formula & space group & case & functional & remark & result & experiment \\
\hline
MoIrGeSi & P4mm & - & HSE06 & without LO-TO splitting & maximum zone-center phonon frequency (no LO-TO splitting) 339 cm^-1 & - \\
GeAs$_{2}$Te$_{4}$ & R$\bar{3}$m & -1.2% equibiaxial strain in (0001) & r2SCAN+rVV10+SOC & - & computed E$_{g}$ (direct) 0.367 eV & - \\
Mg$_{2}$SiTe$_{2}$Se$_{2}$ & Fmm2 & - & PBEsol & - & ΔE$_{f}$ -0.65 eV/atom & - \\
Hf3P4 & R-3m & on the lattice of Th3P4 & PBEsol & - & average nearest-neighbor distance 2.751 Å; average distance from the Hf site to its first coordination shell 2.941 Å & - \\
ZrNi$_{2}$Si$_{2}$ & I4/mmm & - & LDA & - & cell volume per atom 13.1 Å³/atom & volume = 13.61 Å³/atom (diffraction) \\
BaAl2Te4 & Cccm & - & PET-MAD-S 1.6+D3(BJ) (machine-learned potential) & - & cell volume per atom 35.0 Å³/atom & BaAl2Te4 (P4/nbm): volume = 34.77 Å³/atom (diffraction) \\
GeSi6C & R3m & at 15 GPa & SevenNet-0 (machine-learned potential) & - & cell volume per atom 15.9 Å³/atom & - \\
Ta$_{5}$V & P4/mmm & ε_[110] = -3%, uniaxial & HSE06 & - & cell volume per atom 17.2 Å³/atom & - \\
YPd$_{4}$Ag & F$\bar{4}$3m & - & r2SCAN & - & cell length a 7.485 Å; density ρ 9.860 g/cc; average nearest-neighbor distance 2.793 Å & - \\
Ca$_{2}$Ge$_{2}$Te$_{3}$Se & Pm & - & PBEsol & - & speed of sound (longitudinal, polycrystalline) 4.092 km s⁻¹; transverse sound velocity v$_{t}$ of the polycrystalline aggregate 2.371 km s⁻¹; Debye temperature from elastic constants 259.4 K & - \\
Li$_{2}$YRhO$_{4}$ & P2/m & - & SevenNet-l3i5 (machine-learned potential) & - & min. optical phonon freq. at Γ (imag. as negative) -112.7 cm^-1 & - \\
NiAu$_{8}$ & I4/mmm & - & PBEsol & - & B$_{0}$ 179 GPa & - \\
GeSi3 & P3m1 & +2.4% biaxial strain in the (0001) plane, other dimensions held & r2SCAN & - & average nearest-neighbor distance 2.400 Å; shortest Ge–neighbor distance in the first coordination shell 2.426 Å; longest Ge bond length in the first coordination shell 2.434 Å & - \\
Hf$_{3}$Se$_{4}$Te$_{2}$ & P3m1 & - & r2SCAN+D3(BJ) & - & cell volume per atom 27.0 Å³/atom & - \\
TiAg2In & F-43m & - & PBEsol+DMFT & - & max. long-lived d moment (PM state) 0.466 μ_B; maximum equal-time d-shell moment 1.787 μ_B; mass enhancement factor 1.376 & - \\
ScGa$_{5}$N$_{6}$ & Cm & - & TM & doubtful: the cell isn't fully relaxed & computed E$_{g}$ 2.12 eV & - \\
calcium iodide & P$\bar{6}$2m & - & mBEEF & - & computed E$_{g}$ (direct) 3.808 eV & - \\
A15 Mo$_{3}$Ir & - & - & HSEsol & - & DOS within ~0.4 eV of E$_{F}$ 0.840 states/eV per atom & - \\
GdSnC & P4/nmm & on the lattice of GdSnO & HSE06 & without LO-TO splitting & maximum zone-center phonon frequency (no LO-TO splitting) 449 cm^-1 & - \\
NiAgTe & P4/nmm & - & HSE06 & - & DOS within ~0.2 eV of E$_{F}$ 0.365 states/eV per atom; isotropic shear modulus μ (Hill approximation) 21.97 GPa; aggregate Young's modulus Y (VRH) 60.70 GPa; elastic stiffness c11 126.3 GPa; elastic stiffness c12 61.76 GPa; elastic stiffness c13 63.10 GPa & - \\
TiMoSi$_{4}$ & C2/m & - & vdW-DF-C09 & - & DOS within ~0.2 eV of E$_{F}$ 0.329 states/eV per atom & - \\
α-TiAu & - & strained +1.12% in shear between [110] and [001] & LDA & - & computed E$_{g}$ 0.00 eV & - \\
MnRuBi$_{4}$ & P2/m & - & vdW-DF-cx & not the ground state & computed E$_{g}$ 0.00 eV & - \\
W6PbGe2P3 & Cmm2 & - & r2SCAN+rVV10 & - & DOS within ~0.4 eV of E$_{F}$ 0.426 states/eV per atom; W$_{2}$GeP–W$_{2}$PbP mixing energy (P4mm endmembers as reference) 84.22 meV per atom & - \\
Ni2CoIn3 & Cmmm & on the lattice of Ni2AuIn3 & HSE06 & - & DOS within ~0.2 eV of E$_{F}$ 0.331 states/eV per atom; near-E$_{F}$ spin polarization -19.35 %; largest atomic spin magnetic moment 1.923 μ_B & - \\
WCo$_{3}$Al$_{2}$ & P4/mmm & +0.75% equibiaxial strain in (001) & EAM (force field) & doubtful: it relaxed to a cell whose proportions differ from the given one's by over 8% & cell volume per atom 13.9 Å³/atom & - \\
Ba2Sb3AsBi2 & P1 & - & HSE06 & - & computed E$_{g}$ 0.36 eV & - \\
Sr$_{3}$CaPt$_{6}$Zn$_{2}$ & R3m & - & PET-MAD-S 1.6 (machine-learned potential) & - & ΔE$_{f}$ -0.91 eV/atom & - \\
Bi$_{3}$O$_{4}$Br & P4/mmm & - & mTASK & - & computed E$_{g}$ (direct) 2.869 eV & - \\
LiZrCu4 & F-43m & +4.5% shear strain between [110] and [001] & HSE06 & - & DOS within ~0.2 eV of E$_{F}$ 0.453 states/eV per atom; strain-induced change in total energy 5.866 meV per atom; τ 2.850 GPa & - \\
Ti3TaMoAl & I4/mmm & - & PBEsol & - & elastic stiffness c33 207.1 GPa; elastic stiffness c44 52.79 GPa; Poisson's ratio (Hill) 0.356; speed of sound (longitudinal, polycrystalline) 5.205 km s⁻¹; transverse sound velocity v$_{t}$ of the polycrystalline aggregate 2.460 km s⁻¹; Debye temperature from elastic constants 326.3 K & - \\
Ti6Cd2Cu & Fmmm & +1.5% uniaxial strain along [010] & LDA & - & DOS within ~0.2 eV of E$_{F}$ 0.855 states/eV per atom & - \\